Computed values

Co4 Hf1 In4 Pt4 Zr3 (P-43m, no. 215) was studied in DFT-HSE06, where its calculated band gap E$_g$ equals 0.00 eV.
ScAlO$_3$ perovskite was studied in MACE-MPA-0 (machine-learned potential), where its ΔH$_f$ equals -3.42 eV per atom.
CSe2 (Pbcn) was studied in PBEsol+D3, where its calculated smallest valence-to-conduction band gap at the same k-point equals 1.823 eV.
Within DFT (LDA), Al6 Ge2 Mn1 (P-62m, no. 189) (cell parameters taken from MnAl$_6$Si$_2$) is found to have a D(E) averaged from about 0.2 eV below to about 0.2 eV above E$_F$ of 0.344 states/eV per atom.
Ba2 O6 Ta1 Ti1 (P4/mmm, no. 123) was studied in DFT-PBEsol (remark: without LO-TO splitting), where its highest-frequency Γ mode without LO–TO splitting equals 623 cm⁻¹.
As2 Mn1 O6 (P-31m, no. 162) (uud state) was studied in DFT-PBEsol, where its maximum site-projected spin moment equals 4.482 Bohr magnetons and its energy difference ΔE with respect to the FM-initialised solution equals -13.22 meV per Mn atom.
Within DFT-r2SCAN, Co2 Cu3 Ni6 Ru4 (C2/m, no. 12) is found to have a magnetic moment of 0.47 μ_B/atom.
Within PET-MAD-S 1.6 (machine-learned potential), Ba2 Sn1 Te5 (Cm, no. 8) is found to have a volume per atom of 39.4 Å^3/atom. As measured, Ba2 Sn1 Te5 (P21/c) has a volume of 36.63 Å³/atom (293 K, diffraction).
Within MACE-MPA-0 (machine-learned potential), Co1 Ir1 Ta1 (Pmm2, no. 25) is found to have a ΔH$_f$ of -0.41 eV per atom.
Within r²SCAN+D3(BJ), Hf1 S4 Se4 Zr3 (P3m1, no. 156) is found to have a unit-cell edge length a of 7.431 angstrom, a lattice parameter c of 6.017 angstrom, a D$_{calc}$ of 5.173 g/cm^3 and a mean nearest-neighbour (NN) spacing of 2.588 angstrom.
Ge2 Ni1 (C2/m, no. 12) (-1.5% strain applied along the [100] axis) was studied in DFT-r2SCAN, where its unit-cell edge length a equals 8.179 angstrom, its b-axis length equals 3.679 angstrom, its lattice parameter c equals 6.970 angstrom, its D$_{calc}$ equals 7.564 g/cm^3, its mean nearest-neighbour (NN) spacing equals 2.417 angstrom and its smallest first-neighbour distance of nickel equals 2.407 angstrom.
Within MACE-MPA-0 (machine-learned potential), MnFe2Ni (P4/mmm) is found to have a ΔH$_f$ of 0.02 eV per atom.
Nb1 Ru3 Ta1 (I4mm, no. 107) was studied in BEEF-vdW (remark: doubtful: it includes the strain energy of another functional's geometry), where its E − E(Cmcm ordering) equals -0.692 meV/atom.
Within PET-OMat-S (machine-learned potential), Co1 In4 La2 Ru3 (P-4m2, no. 115) is found to have a volume per atom of 22.6 Å^3/atom.
Within MS-B86bl, Ti3MoAl2 (P-3m1) (-0.75% uniaxial strain along [0001]) (remark: doubtful: the average over energy may be far from the value at the Fermi level itself, and can even change the other way) is found to have a D(E) averaged from about 0.2 eV below to about 0.2 eV above E$_F$ of 0.402 states/eV per atom.
Cr3 Ru7 (C2/m, no. 12) was studied in SevenNet-0 (machine-learned potential), where its ΔH$_f$ equals 0.03 eV per atom.